At the PBE level, rock-salt BaTe(110) (space group Fm-3m, cubic) (9.8-Å-thick slab) shows an ionization energy of 3.64 eV. Experimentally, BaTe (cubic, Fm-3m) has an ionisation energy of 4.8 eV (298 K, photoelectric threshold).
At the SevenNet-l3i5 (machine-learned potential) level, a neutral hafnium vacancy defect (v_Hf) in Pb2HfTiO6 (space group P4mm, tetragonal) (40-atom supercell, elemental reference states) shows a formation energy of 13.14 eV.
At the PBE level, SrCu2O2 (space group I41/amd, tetragonal) shows a lattice constant a of 5.544 Å and a lattice constant c of 9.887 Å. In experiments on it, a = 5.48, c = 9.82 Å.
According to PBE, TiRu2IrO8 (space group P2/m, monoclinic) has a density of states within about 0.4 eV of the Fermi level of 0.595 states/eV per atom.